Simulation summary

When C at the N position (site 3 of 8) in GeSi5N8 in Pm (1 out of 16) is calculated with r2SCAN, the maximum local spin moment is 0.404 μ_B.

When Pb2TeS in P4/mmm is calculated with PBEsol, the volumetric mass density is 7.958 g cm⁻³, the mean nearest-neighbor separation is 3.105 Å, the avg. distance from S to its 6 NNs is 3.105 Å and the avg. distance from Te to its 6 NNs is 3.105 Å.

We ran PBEsol on Al2GaScLu4O12 in R3 and found that its harmonic average of the effective mass of holes over crystal directions is 1.819 m₀, its shear modulus (VRH average) is 80.39 GPa, its E_VRH is 210.3 GPa, its elastic stiffness coefficient c11 is 324.0 GPa, its elastic stiffness coefficient c12 is 155.3 GPa and its elastic stiffness coefficient c13 is 119.4 GPa.

When the (100) face of CdTi in P4/nmm (8.6 Å thick film) is calculated with PBEsol, the work function Φ is 3.90 eV.

We ran HSEsol on VBiP2Br2 in Pm and found that its maximum local spin moment is 1.271 μ_B.

We ran r2SCAN on Sb at the Bi position in PdBi in P63/mmc (25% Sb-doped) and found that its lattice parameter along the a axis is 4.225 Å, its cell parameter along the c axis is 5.741 Å, its average of the 6 shortest interatomic distances from the doping site is 2.800 Å and its volumetric strain based on volume per atom is -2.217 %.

We ran PBE on Ta at the Ti position in TiHfO4 in I-4m2 (1 out of 5) and found that its lattice parameter along the a axis is 3.936 Å, its cell parameter along the c axis is 10.17 Å, its average of the 6 shortest interatomic distances from the doping site is 2.009 Å and its volumetric strain based on volume per atom is 1.539 %.

We ran PBE on the (110) surface of Sc2BC2 in I4/mmm (4.7 Å film) and found that its work function Φ is 3.05 eV.

When the neutral N vacancy (site 8 of 8) in SnZrMg4Si2N8 in P1 (32-atom supercell) is calculated with PBE (remark: doubtful: the moment doesn't fit the electron count, so bands are partly filled on this k-mesh), the total spin magnetic moment of the cell is 0.558 μ_B and the maximum local spin moment is 0.046 μ_B.

We ran r2SCAN+rVV10 on the (11-20) face of RuMoN2 in P63/mmc (7.1 Å thick film) and found that its D(E) averaged from about 0.2 eV below to about 0.2 eV above EF is 0.523 states/eV per atom.

We ran GFN1-xTB (tight binding) on Ti6ZrHfO16 in P1 and found that its volume per atom is 11.0 Å³ per atom.

We ran PBEsol on SrSi2 in P4332 and found that its ΔEf is -0.42 eV/atom. When SrSi2 (I41/amd) is measured, the formation enthalpy is -120.9 kJ/mol (298 K, Knudsen effusion mass spectrometry and weight loss).

We ran LDA on the (010) face of TiO2-II in Pbcn (8.1 Å thick film) and found that its mean nearest-neighbor separation is 1.829 Å, its height difference between the highest and lowest nuclei in the film is 6.968 Å and its shortest interatomic distance is 1.791 Å.

When a neutral In vacancy in YSc2InN4 in C2/m (32-atom cell, from the pure elements) is calculated with vdW-DF-cx (remark: doubtful: it includes the strain energy of another functional's geometry), the defect formation energy is 4.70 eV.

We ran MACE-MPA-0 (machine-learned potential) on neutral antisite Sb on the Sc sublattice in half-Heusler NiScSb (48-atom cell, chemical potentials of the pure elements) and found that its defect formation energy is 3.11 eV.

When Ga4Sb3As in P-43m is calculated with PBE, the D(E) averaged from about 0.4 eV below to about 0.4 eV above EF is 0.044 states/eV per atom, the highest zone-center phonon frequency of the computed cell is 218.2 1/cm and the formation energy referenced to the F-43m phases of GaAs and GaSb is 21.34 meV/atom.

When the (100) face of CdSb in Pbca (12.8 Å thick film) is calculated with r2SCAN, the E_vac − E_VBM is 4.83 eV.

We ran PBE+D3(BJ) on a 2D slab of WSSe in P-3m1 (3-layer stack) and found that its cleavage energy is 0.57 J/m2.

When the neutral Zn vacancy (site 1 of 4) in Zn4MgTe5 in Cm (30-atom supercell) is calculated with PBEsol, the calculated HOMO-LUMO energy gap ΔEHL is 0.000 eV.

When PbNa6O5 in I4mm is calculated with PBE, the lattice parameter along the a axis is 7.812 Å, the cell parameter along the c axis is 5.626 Å, the volumetric mass density is 4.112 g cm⁻³, the mean nearest-neighbor separation is 2.264 Å and the shortest interatomic distance is 2.132 Å. Measurements on it find a = 7.707, c = 5.545 Å (diffraction).

We ran PBE on a 2D slab of ReMoS4 in Cm (3-layer stack) and found that its D(E) averaged from about 0.2 eV below to about 0.2 eV above EF is 0.451 states/eV per atom.

When a 2D slab of Ge4H (outermost H replaced by Br) is calculated with HSEsol, the calculated E_gap is 0.85 eV.

When the (110) surface of MoGeSi in I4mm (11.5 Å film) is calculated with WC, the work function Φ is 4.27 eV.

When HfGeSi4N8 in Pm is calculated with PBE0@PBE, the calculated E_gap is 5.05 eV.